Computed values

monazite neodymium orthophosphate / RPBE / formation energy from the elements: -2.8 eV atom⁻¹ [observed: formation enthalpy -1965 kJ/mol, or -3.394 eV/atom (monazite, powder, 298.15 K, high temperature drop solution calorimetry)]